DFT results

Crystal	Symmetry	System	Theory	Remark	Result	experimental value
Be3TlPBi2	P-6m2, #187	-	PET-MAD-S 1.6 (machine-learned potential)	without LO-TO splitting	top optical phonon 613 cm-1	-
YSc2In2N5	Imm2	+2% biaxial strain in the (001) plane	r2SCAN	-	hole mass (harmonic mean over directions) 0.371 m_e; energy relative to the unstrained cell 12.40 meV/atom; mean in-plane stress, positive in tension 7.696 GPa	-
VW4N5	I4/m, #87	pressure: 4.5 GPa	PBE	-	spin polarisation near the Fermi level 55.27 %	-
GeCrTe3	-	sheet, +3.2% biaxial strain in its plane	LDA	-	electron affinity 4.93 eV	-
ZnMgO2	F-43m, #216	-	PBE0@PBE	-	calculated band gap 4.26 eV	Mg0.5Zn0.5O (alloy): band gap = 4.5 eV (film, metastable solid solution)
phosphorus	-	2D sheet, uniaxial ε = +1.6% along the shortest lattice translation	r2SCAN	-	ionization energy 5.02 eV	-
WSnO5	I4mm, #107	pressure: 10 GPa	PBEsol	-	lattice constant a 5.270 Å; lattice constant c 8.596 Å; density 5.321 g/cm³; mean distance to the nearest neighbour 1.829 Å; shortest distance from Sn to its first shell of neighbours 1.939 Å; longest distance from Sn to its first shell of neighbours 1.950 Å	-
NbOS	-	sheet, +2.4% biaxial strain in its plane	r2SCAN	-	calculated band gap 0.00 eV	-
SnGe	C2/m, #12	-	PBE	-	volume 23.8 Å³/atom	-
SnMgO2	P4mm, #99	-	SevenNet-0+D3(BJ) (machine-learned potential)	-	volume 16.1 Å³/atom	-
PbGe3	P-4m2, #115	lattice fixed to that of SnGe3	PBEsol	-	bulk modulus 65 GPa	-
AlInNi2	P4/mmm, #123	-	LDA	-	volume 13.1 Å³/atom	-
ScGe2SbTe5	P3m1	+1.6% uniaxial strain along [1-100]	rev-vdW-DF2	-	energy relative to the unstrained cell 1.288 meV/atom; uniaxial stress, positive in tension 0.858 GPa	-
Nb4BPSe2	P-3m1, #164	lattice fixed to that of Nb4BPS2	PBE	-	mean distance to the nearest neighbour 2.417 Å; mean distance from the Se site to its 6 nearest neighbours 2.628 Å	-
SnHgBa4S6	P-3m1, #164	-	PET-OMat-S (machine-learned potential)	-	volume 30.0 Å³/atom	-
Pb2SnHfBa4O12	P4/mmm, #123	-	PBEsol	-	volume 15.0 Å³/atom	-
HfPtSe4	P2/m	-2% biaxial strain in the (100) plane	PBE+D3(BJ)	-	lattice constant a 6.000 Å; lattice constant b 3.666 Å; lattice constant c 5.977 Å; density 8.716 g/cm³; mean distance to the nearest neighbour 2.570 Å; shortest distance from Se to its first shell of neighbours 2.538 Å	-
GeSiO4	C2/m, #12	pressure: 3 GPa	PBE	-	mean electron mass 0.37 m_e	-
Cs2TaNbO6	Pmm2	-3.6% biaxial strain in the (001) plane	PBE	doubtful	mean electron mass 0.55 m_e	-
WCs2F4Cl2	P4/mmm, #123	-	PET-MAD-S 1.6 (machine-learned potential)	doubtful: it relaxed to a cell whose proportions differ from the given one's by over 8%; without LO-TO splitting	top optical phonon 587 cm-1	-
rock-salt zirconium nitride	Fm-3m, #225	-	PBE	-	volume 12.2 Å³/atom	volume = 11.99 Å³/atom (diffraction)
Sn2GeTe3	P-3m1, #164	-	PBE	-	energy of formation -0.22 eV/atom	-
fcc aluminum	-	-	SCAN	-	bulk modulus 80 GPa	bulk modulus = 70 GPa (typical value)
aluminum telluride	P-3m1, #164	-2.4% [11-20] uniaxial strain	PBE+D3(BJ)	-	mean transverse strain 0.885 %	-